(111) Al surface, Al-terminated, with Al beneath
functional: DFT-r2SCAN
work function Φ: 4.09 eV
experiment: work function = 4.25 eV (fcc, (111) face)

Li8TaNb7O24 (space group R3), point defect Li(Ta)
functional: r²SCAN with HSE06 band edges
unpaired electron number in the q = -2 state: 0.00
unpaired electron number in the q = -4 state: 0.00

CsGaSe3 (space group P2_1/c), point defect N(Se), 4e site, x = 0.05, y = 0.68, z = 0.86, in the growth limit that most favours the defect
functional: r²SCAN+rVV10 with HSE06 band edges
E_form (EF at midgap): 3.45 eV

Cd4OS3 (space group Pmn2_1), point defect O(i)
functional: r²SCAN with HSE06 band edges
0–0 transition energy for electron capture starting from charge state +1: 0.91 eV
Franck–Condon shift for electron capture at charge +1: 0.59 eV
mean phonon energy Eph for capture of an electron by the +1 charge state: 53 meV
configuration-coordinate crossing-point barrier for electron capture by the +1 charge state: 0.04 eV

(10-2) LaAs2 surface (space group P2_1/c), As-terminated, with LaAs beneath, from the bulk band edges
functional: DFT-HSE06
E_vac − E_CBM: 4.10 eV

Sc0.5Mg0.5Se (space group Fm-3m), chemically disordered alloy
functional: DFT-r2SCAN
formation energy from the elements: -1.59 eV per atom

Ba3In2P4 (space group C2/c), point defect Mg(In), under the most favorable growth conditions for the defect
functional: r²SCAN+rVV10 with HSE06 band edges
charge-state +2 formation energy (EF at the VB maximum): 0.88 eV
charge-state +1 formation energy (EF at the VB maximum): 0.74 eV
charge-state -1 formation energy (EF at the VB maximum): 1.04 eV

NiAs-type PtBi (space group P6_3/mmc), dilute solid solution of silicon
functional: DFT-r2SCAN
remark: it replaces Bi
solution energy E_sol at solute saturation: 1.32 eV
volume change: -12.7 Å³ per solute atom

(100) HoSe2 surface (space group P4/nmm), terminated by half a plane of HoSe2, with HoSe2 beneath
functional: DFT-r2SCAN
Ho surface-atom displacement along the outward normal, referenced to the slab center: -0.45 angstrom

Rb2Hg3S4 (space group Ibam), point defect Li(Hg), Wyckoff site 4a, x = 0, y = 0, z = 0.25
functional: DFT-HSE06
transition level (+/−) above Ev: 0.98 eV
transition level (+/−) below Ec: 1.75 eV

ZnTa2O6 (space group P42/mnm), interstitial O
functional: r²SCAN with HSE06 band edges
transition level (0/2−) above Ev: 2.46 eV
transition level (0/2−) below Ec: 2.00 eV

Mg6Se5S (space group C2/m), point defect S(Se), Wyckoff site 4g, x = 0, y = 0.33, z = 0, growth conditions minimizing the defect's E_form
functional: r²SCAN with HSE06 band edges
charge-state 0 formation energy (EF at the VB maximum): 0.05 eV